compound & space group & theory & remark & result & expt. \\
\hline
Al1 Ga1 O3 & Pna2$_1$, orthorhombic & DFT-HSE06 & - & computed minimum vertical gap between the valence and conduction bands 5.52 eV & Al1 Ga1 O3 (alloy, R-3c): band gap = 6.45 eV (film, XPS energy-loss onset) \\
vaterite-type erbium orthoborate & C2/c, monoclinic & r2SCANh & 4f levels left out & computed minimum vertical gap between the valence and conduction bands 7.20 eV & - \\
S4 Ta1 Tl3 & I$\bar{4}$3m, cubic & DFT-r2SCAN & - & computed minimum vertical gap between the valence and conduction bands 2.96 eV & band gap = 2.7 eV (optical absorption edge) \\
Ba1 Cl4 Zn1 & Pnna, orthorhombic & HSE06+D3 & - & computed minimum vertical gap between the valence and conduction bands 6.27 eV; theoretical density 3.45 g/cm^3; E$_{compound}$ − E$_{competing}$ phases -10 meV atom⁻¹ & - \\
P$_4$S$_5$ (tetraphosphorus pentasulfide) & P2$_1$, monoclinic & DFT-HSE06 & - & computed minimum vertical gap between the valence and conduction bands 3.23 eV & - \\
Ca1 O7 Ti2 Zr1 & P$\bar{1}$, triclinic & DFT-HSE06 & - & computed minimum vertical gap between the valence and conduction bands 4.72 eV; computed energy gap including spin-orbit interaction 4.66 eV & - \\
Al4 As4 Cd1 Se1 & R3m, rhombohedral & HSE06+D3 & - & computed minimum vertical gap between the valence and conduction bands 2.59 eV; computed energy gap including spin-orbit interaction 2.07 eV; theoretical density 4.32 g/cm^3; E$_{compound}$ − E$_{competing}$ phases 10 meV atom⁻¹ & - \\
Al22 Mg7 O40 & Cm, monoclinic & r2SCAN0 & - & computed minimum vertical gap between the valence and conduction bands 7.05 eV; theoretical density 3.68 g/cm^3; E$_{compound}$ − E$_{competing}$ phases 44 meV atom⁻¹ & - \\
As1 Cu1 Na2 & Cmcm, orthorhombic & HSEsol & - & computed minimum vertical gap between the valence and conduction bands 1.33 eV; computed energy gap including spin-orbit interaction 1.22 eV; theoretical density 3.72 g/cm^3; E$_{compound}$ − E$_{competing}$ phases -33 meV atom⁻¹ & - \\
Bi2 In4 O9 & Pbam, orthorhombic & DFT-HSE06 & - & computed minimum vertical gap between the valence and conduction bands 3.75 eV; computed energy gap including spin-orbit interaction 3.56 eV & - \\
Al1 O6 Sb1 Sr2 & I4/m, tetragonal & DFT-HSE06 & - & computed minimum vertical gap between the valence and conduction bands 4.27 eV & - \\
Cd(OH)Br (cadmium hydroxybromide) & P6$_3$mc, hexagonal & HSE06+D3 & - & computed minimum vertical gap between the valence and conduction bands 2.93 eV; theoretical density 5.50 g/cm^3; E$_{compound}$ − E$_{competing}$ phases 17 meV atom⁻¹ & - \\
Ba1 Cd1 S2 & Pnma, orthorhombic & DFT-HSE06 & - & computed minimum vertical gap between the valence and conduction bands 2.78 eV & - \\
Si1 Te4 Zn2 & I$\bar{4}$, tetragonal & DFT-HSE06 & - & computed minimum vertical gap between the valence and conduction bands 1.80 eV; computed energy gap including spin-orbit interaction 1.32 eV & - \\
Ca1 Rb1 Sb1 & P4/nmm, tetragonal & rev-vdW-DF2 & - & computed minimum vertical gap between the valence and conduction bands 1.71 eV & - \\
Li1 Sb1 Sr1 & Pnma, orthorhombic & DFT-r2SCAN & - & computed minimum vertical gap between the valence and conduction bands 1.05 eV & - \\
Ag1 B1 Se2 & I$\bar{4}$2d, tetragonal & DFT-HSE06 & - & computed minimum vertical gap between the valence and conduction bands 2.62 eV; computed energy gap including spin-orbit interaction 2.58 eV & - \\
Cs1 Na1 O2 & P6$_3$/mmc, hexagonal & r2SCANh & - & computed minimum vertical gap between the valence and conduction bands 3.00 eV; computed energy gap including spin-orbit interaction 2.97 eV; theoretical density 4.24 g/cm^3; E$_{compound}$ − E$_{competing}$ phases 45 meV atom⁻¹ & - \\
La2 O5 Ti1 & Pnma, orthorhombic & DFT-HSE06 & - & computed minimum vertical gap between the valence and conduction bands 5.33 eV; computed energy gap including spin-orbit interaction 5.19 eV; theoretical density 5.47 g/cm^3; E$_{compound}$ − E$_{competing}$ phases -38 meV atom⁻¹ & density = 5500 kg/m³, or 5.5 g/cm³ \\
tetragonal scheelite BVO & - & r2SCANh & - & computed minimum vertical gap between the valence and conduction bands 3.25 eV; theoretical density 7.11 g/cm^3; E$_{compound}$ − E$_{competing}$ phases -61 meV atom⁻¹ & BiVO4 (pucherite, Pbcn): density = 6.57 g/cm³ \\
CeTeO5 & C2/c & DFT-HSE06 & - & computed minimum vertical gap between the valence and conduction bands 3.28 eV; theoretical density 5.92 g/cm^3; E$_{compound}$ − E$_{competing}$ phases -51 meV atom⁻¹ & - \\
KSi3As3 & Pbam & DFT-HSE06 & - & computed minimum vertical gap between the valence and conduction bands 2.07 eV & - \\
Cu2 Sc1 Te4 Y1 & P2/m, monoclinic & PBE0 & - & computed minimum vertical gap between the valence and conduction bands 1.93 eV; computed energy gap including spin-orbit interaction 1.29 eV; theoretical density 5.80 g/cm^3; E$_{compound}$ − E$_{competing}$ phases 23 meV atom⁻¹ & - \\
Na6MgBr8 & Fm-3m & DFT-HSE06 & - & computed minimum vertical gap between the valence and conduction bands 5.42 eV; theoretical density 3.14 g/cm^3; E$_{compound}$ − E$_{competing}$ phases -3 meV atom⁻¹ & - \\